Computed values

Sr2SnS4 in Ama2, +1% strain applied along the [100] axis by DFT (r2SCAN) => electron effective mass 0.47 m₀
VW2N3 in R32, 42% unlike-species pairs, R32 ordering by DFT (r2SCAN) => computed bandgap 0.00 eV
Ag3Au3Sb2 in R3m, at 4 GPa by DFT-PBEsol => volume per atom 18.4 Å3/atom
CsRbPdHgI6 in P42/mmc by optB88-vdW => computed bandgap 0.85 eV
TiMnPb2Si2 in C2/m by DFT-PBE (remark: doubtful: it includes the strain energy of another functional's geometry) => ΔE_f 0.25 eV atom⁻¹
YGaN2 in P-4m2, +0.75% strain applied along the [001] axis by PET-OMAD-S (machine-learned potential) => volume per atom 14.5 Å3/atom
SiSn in P63mc by DFT (LDA) => single-crystal elastic constant C33 150.4 GPa, single-crystal elastic constant C44 34.49 GPa, ν_H 0.231, H_V (empirical estimate) 6.552 GPa, aggregate compressional wave velocity V_P 5.132 km/s, transverse elastic wave velocity in the polycrystal 3.034 km/s
CdZn3S4 in P-43m by SevenNet-0 (machine-learned potential) => compression modulus 66 GPa
cubic SrTiO3 in Pm-3m by rSCAN => electron effective mass 0.62 m₀ [measured: electron mass = 1.3 m_e (density-of-states, degenerate n-type, Schottky barrier tunnelling)]
scandium aluminate in C2/m by DFT (LDA) => volume per atom 10.1 Å3/atom [measured: ScAlO3 (Pnma): volume = 9.30 Å³/atom (293 K, diffraction)]
Pd3Ir in Pm-3m by DFT-PBEsol => compression modulus 251 GPa
Hg4TeSe3 in P-43m by Stillinger-Weber (force field) => volume per atom 29.5 Å3/atom
scandium niobate in Cmmm by MACE-MPA-0 (machine-learned potential) => VRH shear modulus G 81.32 GPa, VRH-averaged elastic modulus E 210.9 GPa, ν_H 0.297, aggregate compressional wave velocity V_P 7.876 km/s, transverse elastic wave velocity in the polycrystal 4.232 km/s, elastic-constant Debye temperature T_D 609.4 K
PtCd3Se3Te in P4/mmm by DFT (r2SCAN) (remark: doubtful) => density of electronic states g(E) within roughly 0.2 eV on either side of the Fermi level 0.232 states/eV per atom
cubic SRO by DFT-PBEsol (remark: doubtful) => largest atomic spin magnetic moment 0.852 μB [measured: SrRuO3 (perovskite, Pnma): ordered moment = 1.4 μB (for Ru, neutron diffraction)]
CsGeBrCl2 in P4/mmm by DFT-PBEsol => single-crystal elastic constant C13 10.36 GPa, single-crystal elastic constant C33 62.46 GPa, single-crystal elastic constant C44 9.91 GPa, ν_H 0.272, aggregate compressional wave velocity V_P 3.569 km/s, transverse elastic wave velocity in the polycrystal 1.998 km/s